DFT results

orthorhombic rubidium sodium calcium chloride RbNaCaCl4 (Imma, No. 74)
functional: r2SCAN
r2SCAN gap without the coupling: 5.42 eV

monoclinic TiC5H5Cl3 (P21/m, No. 11)
functional: r2SCAN
r2SCAN gap without the coupling: 2.80 eV

orthorhombic silver magnesium fluoride Ag2MgF4 (Cmmm, No. 65)
functional: r2SCAN
r2SCAN gap without the coupling: 1.53 eV

trigonal yttrium cadmium indium chloride YCdInCl6 (P-31c, No. 163)
functional: r2SCAN
r2SCAN gap without the coupling: 3.16 eV

cubic Ba4GeP4 (P-43n, No. 218)
functional: r2SCAN
r2SCAN gap without the coupling: 1.28 eV

monoclinic barium platinum oxide Ba2Pt3O8 (C2/m, No. 12)
functional: r2SCAN
r2SCAN gap without the coupling: 1.15 eV

hexagonal BiTeI (P63mc, No. 186)
functional: r2SCAN
r2SCAN gap without the coupling: 1.51 eV
measured: BiTeI (trigonal polar layered, P3m1): band gap = 0.36 eV (optical spectroscopy)

rhombohedral Ca3TeO6 (R-3, No. 148)
functional: r2SCAN
r2SCAN gap without the coupling: 4.35 eV

ZrNb(PO4)3 (R3c)
functional: r2SCAN
r2SCAN gap without the coupling: 3.56 eV

orthorhombic BiClF2 (Cmcm, No. 63)
functional: r2SCAN
r2SCAN gap without the coupling: 3.96 eV

double perovskite Ba2YBiO6 (Fm-3m, No. 225)
functional: r2SCAN
r2SCAN gap without the coupling: 2.82 eV

RbKPtSe2 (Imm2)
functional: r2SCAN
r2SCAN gap without the coupling: 1.27 eV

trigonal strontium niobium oxide Sr5Nb4O15 (P-3m1, No. 164)
functional: r2SCAN
r2SCAN gap without the coupling: 3.14 eV
measured: Sr5Nb4O15 (P-3c1): band gap = 4.04 eV (powder, diffuse reflectance onset)

triclinic C6H4O2NBr (P-1, No. 2)
functional: r2SCAN
r2SCAN gap without the coupling: 2.52 eV

triclinic lithium bismuth chloride LiBi2Cl7 (P-1, No. 2)
functional: r2SCAN
r2SCAN gap without the coupling: 3.58 eV

tetragonal lanthanum aluminum oxide LaAlO3 (I4/mcm, No. 140)
functional: r2SCAN
r2SCAN gap without the coupling: 4.06 eV
measured: LaAlO3 (R-3c): band gap = 5.6 eV (single crystal, optical measurement)